Simulation summary

AlWO4 (space group C2/m)
functional: r2SCAN
volume: 9.9 Å³/atom
measured: volume 9.78 Å³/atom (diffraction)

InGaAl2N4 (space group P-4m2)
functional: DD-r²SCANH with spin-orbit coupling
calculated band gap: 3.50 eV